periclase (magnesium oxide) / MACE-MPA-0+D3(BJ) (machine-learned potential) / mean atomic volume 9.3 Å^3/atom; vs experiment: volume = 9.44 Å³/atom (diffraction)